* hexagonal IrAl₃ [P6₃/mmc]: DFT (r2SCAN) lattice constant a 4.269 Å, lattice constant c 7.739 Å, density 7.427 g/cm³, mean distance to the nearest neighbour 2.509 Å [experiment: c = 7.756 Å (Na3As type)]
* tetragonal ScTiCu₄In₂ [P4/mmm], P4/mmm chemical order, 67% hetero-pairs: DFT (r2SCAN) lattice constant a 4.274 Å, lattice constant c 7.040 Å, density 7.448 g/cm³, mean distance to the nearest neighbour 2.742 Å
* monoclinic MoCo₂NiSi₅ [Cm]: DFT (r2SCAN) lattice constant a 12.73 Å, lattice constant b 3.802 Å, lattice constant c 5.414 Å, density 5.780 g/cm³, mean distance to the nearest neighbour 2.314 Å, β of the conventional cell 115.2 °
* trigonal Co₂Al₃ [P3̄m1], ε_biax = -2% in the (112̄0) plane: DFT (r2SCAN) lattice constant a 3.941 Å, lattice constant c 4.737 Å, density 5.098 g/cm³, mean distance to the nearest neighbour 2.359 Å, shortest distance from Co to its first shell of neighbours 2.359 Å, longest distance from Co to its first shell of neighbours 2.684 Å
* tetragonal K₂CdCl₂Br₂ [I4/mmm]: DFT (r2SCAN) lattice constant a 5.206 Å, lattice constant c 16.39 Å, density 3.149 g/cm³, mean distance to the nearest neighbour 2.830 Å
* tetragonal Ti₂MnIr₂PdAl₂ [P4̄m2], ε_biax = +2.4% in the (001) plane: DFT (r2SCAN) lattice constant a 4.350 Å, lattice constant c 6.001 Å, density 10.17 g/cm³, mean distance to the nearest neighbour 2.621 Å, shortest distance from Al to its first shell of neighbours 2.627 Å, longest distance from Al to its first shell of neighbours 3.103 Å
* tetragonal Mg₂ZrCu [I4/mmm]: DFT (r2SCAN) lattice constant a 4.450 Å, lattice constant c 15.42 Å, density 4.424 g/cm³, mean distance to the nearest neighbour 2.828 Å, shortest distance from Cu to another atom 2.705 Å
* orthorhombic Pb₂MgSbBi [Cmc2₁]: hybrid DFT (HSE06) lattice constant a 4.780 Å, lattice constant b 17.67 Å, lattice constant c 7.570 Å, density 7.993 g/cm³, mean distance to the nearest neighbour 3.029 Å
* rhombohedral Fe₃Co₂Al₃ [R3m]: DFT (PBEsol) lattice constant a 3.973 Å, lattice constant c 19.54 Å, density 6.834 g/cm³, mean distance to the nearest neighbour 2.410 Å, shortest distance from Al to its first shell of neighbours 2.401 Å, longest distance from Al to its first shell of neighbours 2.819 Å
* Nb2Co3Al [P4/mmm], +4.5% biaxial strain in the (110) plane: DFT (r2SCAN) lattice constant a 2.771 Å, lattice constant c 10.55 Å, density 8.021 g/cm³, mean distance to the nearest neighbour 2.526 Å, shortest distance from Al to its first shell of neighbours 2.415 Å, longest distance from Al to its first shell of neighbours 2.563 Å
* Y2Mn3CoSi4 [P-4m2]: DFT (r2SCAN) lattice constant a 3.890 Å, lattice constant c 10.31 Å, density 5.470 g/cm³, mean distance to the nearest neighbour 2.496 Å
* TaV2Nb2Si10 [I4/mmm]: DFT (r2SCAN) lattice constant a 3.211 Å, lattice constant c 40.15 Å, density 6.011 g/cm³, mean distance to the nearest neighbour 2.572 Å, shortest distance from V to its first shell of neighbours 2.549 Å, longest distance from V to its first shell of neighbours 2.595 Å
* ZnGa3 [P4/mmm], +1.5% uniaxial strain along [110]: DFT (r2SCAN) lattice constant a 2.768 Å, lattice constant c 8.889 Å, density 6.695 g/cm³, mean distance to the nearest neighbour 2.768 Å, shortest distance from Zn to its first shell of neighbours 2.768 Å, longest distance from Zn to its first shell of neighbours 2.861 Å
* tetragonal RuPd₃Ge₂Si₂ [P4mm], ε_biax = +1.5% in the (001) plane: DFT (PBEsol) lattice constant a 3.392 Å, lattice constant c 10.17 Å, density 8.823 g/cm³, mean distance to the nearest neighbour 2.480 Å, shortest distance from Pd to its first shell of neighbours 2.455 Å, longest distance from Pd to its first shell of neighbours 2.966 Å
* monoclinic Ag₂CdSiSe₃Te [Cm], under 1 GPa pressure: hybrid DFT (HSE06) lattice constant a 8.453 Å, lattice constant b 8.286 Å, lattice constant c 7.368 Å, density 5.600 g/cm³, mean distance to the nearest neighbour 2.447 Å, shortest distance from Te to its first shell of neighbours 2.507 Å
* trigonal Hf₃PtSe₈ [P3̄m1], ε_biax = -3% in the (0001) plane: r²SCAN+D3(BJ) lattice constant a 3.620 Å, lattice constant c 24.54 Å, density 8.121 g/cm³, mean distance to the nearest neighbour 2.600 Å, shortest distance from Hf to its first shell of neighbours 2.636 Å, longest distance from Hf to its first shell of neighbours 2.637 Å
* V6MoMn [Cmmm]: DFT (r2SCAN) lattice constant a 5.929 Å, lattice constant b 11.96 Å, lattice constant c 2.964 Å, density 7.213 g/cm³, mean distance to the nearest neighbour 2.544 Å
* tetragonal CeIrGe₃ [I4mm]: DFT (PBEsol) lattice constant a 4.371 Å, lattice constant c 9.962 Å, density 9.601 g/cm³, mean distance to the nearest neighbour 2.556 Å [experiment: a = 4.401 Å (single crystal, 300 K, single-crystal X-ray diffraction)]
* KMgSbBr2Cl4 [C2]: hybrid DFT (HSE06) lattice constant a 6.938 Å, lattice constant b 11.74 Å, lattice constant c 7.081 Å, density 2.809 g/cm³, mean distance to the nearest neighbour 2.645 Å, β of the conventional cell 93.54 °
* monoclinic La₄Zn₄Al₃In [Pm], -1.5% [100] uniaxial strain: DFT (r2SCAN) lattice constant a 7.635 Å, lattice constant b 4.706 Å, lattice constant c 7.857 Å, density 5.959 g/cm³, mean distance to the nearest neighbour 2.847 Å, shortest distance from In to its first shell of neighbours 2.741 Å
* orthorhombic CuBiO₂ [Pma2]: rev-vdW-DF2 lattice constant a 4.810 Å, lattice constant b 6.538 Å, lattice constant c 4.238 Å, density 7.588 g/cm³, mean distance to the nearest neighbour 1.987 Å, shortest distance from Bi to its first shell of neighbours 2.254 Å
* monoclinic Zr₄Ta₂SiC₄ [C2/m], under 8 GPa pressure: DFT (r2SCAN) lattice constant a 5.774 Å, lattice constant b 9.963 Å, lattice constant c 5.770 Å, density 8.629 g/cm³, mean distance to the nearest neighbour 2.259 Å, shortest distance from Si to its first shell of neighbours 2.378 Å
* rhombohedral Al₆GaP₄As₃ [R3m]: hybrid DFT (HSE06) lattice constant a 3.930 Å, lattice constant c 67.36 Å, density 3.208 g/cm³, mean distance to the nearest neighbour 2.390 Å, shortest distance from As to its first shell of neighbours 2.424 Å, longest distance from As to its first shell of neighbours 2.455 Å
* tetragonal CoCuIn [I4mm], under 12 GPa pressure: DFT (r2SCAN) lattice constant a 2.970 Å, lattice constant c 8.778 Å, density 10.18 g/cm³, mean distance to the nearest neighbour 2.497 Å, shortest distance from Cu to its first shell of neighbours 2.444 Å, longest distance from Cu to its first shell of neighbours 3.139 Å